## As4K7Nb (Pmn21), substitutional Sr on the K site (SrK) (3-fold site), sublattice concentration 1/14
HSE results
calculated largest energy gap near the Fermi level: 0.952 eV
calculated E_gap (HOMO-LUMO): 0.512 eV
net spin magnetic moment per cell: 1 μ_B
largest atomic spin magnetic moment: 0.167 μ_B
experimental value: undoped As4K7Nb (Pmn21): band gap = 1.8 eV

## AsGa4PSb2 (Pmm2), neutral missing Sb atom (VSb), simulation box of 32 atoms
HSE results
calculated largest energy gap near the Fermi level: 0.572 eV
calculated E_gap (HOMO-LUMO): 0.000 eV

## Cs2Sr2AsBi (P4mm), neutral As vacancy, 24-atom cell
r²SCAN results
calculated largest energy gap near the Fermi level: 0.547 eV
calculated E_gap (HOMO-LUMO): 0.200 eV

## SrZnO2 (strontium zinc oxide) (P3121), neutral missing O atom (VO), simulation box of 36 atoms
r2SCAN+D3(BJ)-ATM results
calculated largest energy gap near the Fermi level: 2.273 eV
calculated E_gap (HOMO-LUMO): 2.273 eV
experimental value: SrZnO2 (Pnma): band gap = 3.95 eV (nanostructure, optical absorption edge)